| compound | space group | case | theory | remark | result | experiment |
|---|---|---|---|---|---|---|
| tetragonal Ti2TaAl5 | P4/mmm, No. 123 | - | DFT-PBEsol | - | a 3.912 Å; c-axis length 8.259 Å | - |
| rutile-type ruthenium oxide | - | (0 0 1) face, thickness t = 15.5 Å | DFT (r2SCAN) | - | electron work function 4.43 eV | RuO2 (P42/mnm): work function = 4.9 eV |
| dititanium monoxide | - | slab cut parallel to the (10-11) plane, thickness of about 11 Å, with substitution of the outermost Ti by Co | hybrid DFT (HSE06) | - | computed band gap 0.00 eV | - |
| hexagonal AlVC2 | P6_3mc, No. 186 | - | PET-OMat-S (machine-learned potential) | - | bulk modulus 157 GPa | - |
| trigonal CsSbP2O8 | P-3, No. 147 | substitutional nitrogen impurity at the oxygen site (4-fold site), 12.5% N doping | DFT (r2SCAN) | doubtful | largest atomic spin magnetic moment 0.604 μ_B | - |
| rhombohedral PbSiCS | R3m, No. 160 | - | HSEsol | - | computed smallest direct gap 1.071 eV | - |
| wurtzite cadmium(II) oxide | P6_3mc, No. 186 | (10-10) face, thickness t = 12.6 Å | DFT (r2SCAN) | - | computed band gap 0.49 eV | bulk CdO (Fm-3m): band gap = 0.8 eV |
| orthorhombic La2ThIr3Cd3 | Amm2, No. 38 | - | DFT (r2SCAN) | - | heat of formation -0.63 eV atom⁻¹ | - |
| trigonal CdZn5S3Te3 | P3m1, No. 156 | substitutional bismuth impurity at the tellurium site (next to 1 Cd and 3 Zn), 1 out of 9 | DFT (LDA) | - | substitution energy 1.55 eV | - |
| Cs4PCl | Pmc21 | - | DFT-PBE | - | a 5.849 Å; lattice parameter b 11.05 Å; c-axis length 8.888 Å | - |
| 1T-Nb2CS2 | P-3m1 | sheet, 3 layers | DFT (LDA) | - | electronic density of states near the Fermi level (within about 0.2 eV) 0.280 states/eV per atom | - |
| monoclinic ordered PbSe0.5Te0.5 | Pm, No. 6 | neutral lead-on-tellurium antisite (site 3 of 3), 24 atoms/cell | DFT-PBE | doubtful: the moment doesn't fit the electron count, so bands are partly filled on this k-mesh | total magnetic moment per cell 1.357 μ_B; largest atomic spin magnetic moment 0.235 μ_B | - |